Calculated properties

formula	space group	system	functional	remark	computed band gap E_g [eV]	experiment
Ca2PtPdPb4	Amm2	on the lattice of Ba2PtPdPb4	MS1	-	0.00	-
C18H8N4S2	C2/m	at 1 GPa	HISS	-	1.73	-
V5Ta	P-62m, #189	-	LDA (VWN)	-	0.00	-
Be2F3I	Cm	+0.5% uniaxial strain along [010]	DD-RSH-CAM	-	8.49	-
Y3Ga3Zn2N2	R-3m, #166	on the lattice of Y3Sc3Zn2N2	r2SCAN meta-GGA	-	0.00	-
AsSe	P21/c, #14	-2% uniaxial strain along [010]	SCAN0	-	2.55	unstrained AsSe (amorphous): optical gap = 1.55 eV (298 K, glass; edge at 15% transmission, 0.178 cm thick (absorption about 8 cm-1), optical transmission)
FeAl4	I4/m, #87	-	HSE06 hybrid DFT	-	0.00	-
La3ZrIr2Rh2	P4mm, #99	-	vdW-DF-C09	-	0.00	-
LaYbSe2S	Cmc21	+1.5% uniaxial strain along [010]	HSE06 hybrid DFT	4f levels left out	1.30	-
KAlO2	Pbca	-	DD-r2SCANH	-	8.20	-
β-BiNbO4	-	-0.5% biaxial strain in the (010) plane	HSE06 hybrid DFT	-	3.75	unstrained BiNbO4 (P-1): band gap = 3.36 eV (powder, diffuse reflectance)
GeO2	I41/amd, #141	-	DFT-LDA	-	2.27	GeO2 (rutile, P42/mnm): band gap = 4.68 eV (10 K, optical absorption)